DFT results

Sr2HfSnO6 (space group #123)
functional: HSE06@PBE
calculated electronic band gap: 4.46 eV

NbVN2 (space group #156), -1% biaxial strain in the (0001) plane
functional: AM05
calculated electronic band gap: 0.00 eV

Ge3SSeTe (space group #8)
functional: revTPSS
calculated electronic band gap: 0.00 eV

paraelectric LiNbO3 (space group R-3c), -1% biaxial strain in the (11-20) plane
functional: HSE06@PBE
calculated electronic band gap: 4.48 eV
expt.: unstrained LiNbO3 (R3c): optical gap = 3.81 eV (optical absorption)

TaNbO5 (space group Pm)
functional: HSE
calculated electronic band gap: 3.15 eV

LaBiAl2O6 (space group #225), on the lattice of LaYAl2O6
functional: PW91
calculated electronic band gap: 2.38 eV

In4O4SeS (space group #187)
functional: r2SCAN+rVV10
calculated electronic band gap: 0.00 eV

TiGe (space group #216)
functional: LDA (VWN)
calculated electronic band gap: 0.15 eV